cubic PbHg3Te4 (P-43m, no. 215); PBEsol (remark: without LO-TO splitting); maximum zone-center phonon frequency (no LO-TO splitting) 121 cm⁻¹
TaRh (R-3m); PBEsol (remark: without LO-TO splitting); maximum zone-center phonon frequency (no LO-TO splitting) 191 cm⁻¹
Mg4SeSTe2 (Aem2); PBEsol (remark: without LO-TO splitting); maximum zone-center phonon frequency (no LO-TO splitting) 324 cm⁻¹
tetragonal Sr4CuAuAs2 (P4/mmm, no. 123); MACE-MPA-0 (machine-learned potential) (remark: without LO-TO splitting); maximum zone-center phonon frequency (no LO-TO splitting) 127 cm⁻¹
triclinic C16H8N2 (P-1, no. 2), under an applied pressure of 1 GPa; r2SCAN+D3(BJ) (remark: without LO-TO splitting); maximum zone-center phonon frequency (no LO-TO splitting) 3219 cm⁻¹
tetragonal RbMg4Sb3 (P4/mmm, no. 123); PBEsol (remark: without LO-TO splitting); maximum zone-center phonon frequency (no LO-TO splitting) 273 cm⁻¹
tetragonal Pb6SiGeO2 (P4/mmm, no. 123); SevenNet-l3i5 (machine-learned potential) (remark: without LO-TO splitting); maximum zone-center phonon frequency (no LO-TO splitting) 315 cm⁻¹
tetragonal La2CrRu3P4 (P-4m2, no. 115); MACE-MPA-0 (machine-learned potential) (remark: without LO-TO splitting); maximum zone-center phonon frequency (no LO-TO splitting) 262 cm⁻¹
orthorhombic IrPdSi2 (Pmc21, no. 26); MACE-MPA-0 (machine-learned potential) (remark: without LO-TO splitting); maximum zone-center phonon frequency (no LO-TO splitting) 374 cm⁻¹
cubic Mn6Ga2C (Fm-3m, no. 225); PET-OMat-S (machine-learned potential) (remark: without LO-TO splitting); maximum zone-center phonon frequency (no LO-TO splitting) 627 cm⁻¹
tetragonal W3MoCu2Co10 (P4/mmm, no. 123); PET-OMat-S (machine-learned potential) (remark: without LO-TO splitting); maximum zone-center phonon frequency (no LO-TO splitting) 266 cm⁻¹
cubic LiNbOsSn (F-43m, no. 216); PBEsol (remark: without LO-TO splitting); maximum zone-center phonon frequency (no LO-TO splitting) 420 cm⁻¹
SrSn2Sb2 (R-3m); MACE-MPA-0 (machine-learned potential) (remark: without LO-TO splitting); maximum zone-center phonon frequency (no LO-TO splitting) 132 cm⁻¹
ZnPbSSe (R3m); PBEsol (remark: without LO-TO splitting); maximum zone-center phonon frequency (no LO-TO splitting) 213 cm⁻¹
rhombohedral Sr2LuIn3O8 (R-3m, no. 166); PBEsol (remark: without LO-TO splitting); maximum zone-center phonon frequency (no LO-TO splitting) 577 cm⁻¹
NiO (Fm-3m), +1.6% biaxial strain in the (001) plane, other dimensions held; rigid-ion Morse (force field) (remark: not the ground state; without LO-TO splitting); maximum zone-center phonon frequency (no LO-TO splitting) 359 cm⁻¹; vs observed: NiO (Fm-3m): highest zone-centre phonon 399 cm⁻¹ (at room temperature, by infrared reflectivity, on a single crystal)
tetragonal HgF (I4/mmm, no. 139), under an applied pressure of 1.5 GPa; vdW-DF-cx (remark: without LO-TO splitting); maximum zone-center phonon frequency (no LO-TO splitting) 318 cm⁻¹
K2Ag2CuPdS4 (Cm); MACE-MPA-0 (machine-learned potential) (remark: without LO-TO splitting); maximum zone-center phonon frequency (no LO-TO splitting) 317 cm⁻¹
orthorhombic Fe3Pd3Ni2 (Pmmm, no. 47); SevenNet-0 (machine-learned potential) (remark: without LO-TO splitting); maximum zone-center phonon frequency (no LO-TO splitting) 231 cm⁻¹
Rb5RhSO2 (P4/mmm); SevenNet-l3i5+D3(BJ) (machine-learned potential) (remark: without LO-TO splitting); maximum zone-center phonon frequency (no LO-TO splitting) 627 cm⁻¹
Li7Ni2 (P-31m); PBEsol (remark: without LO-TO splitting); maximum zone-center phonon frequency (no LO-TO splitting) 476 cm⁻¹
trigonal BaHg2P2 (P-3m1, no. 164); PET-MAD-S 1.6 (machine-learned potential) (remark: without LO-TO splitting); maximum zone-center phonon frequency (no LO-TO splitting) 210 cm⁻¹
rhombohedral In2Ga2PSb3 (R-3m, no. 166); SevenNet-0 (machine-learned potential) (remark: without LO-TO splitting); maximum zone-center phonon frequency (no LO-TO splitting) 146 cm⁻¹
rhombohedral Li2SiSO6 (R3, no. 146); PBE0+SOC (remark: without LO-TO splitting); maximum zone-center phonon frequency (no LO-TO splitting) 925 cm⁻¹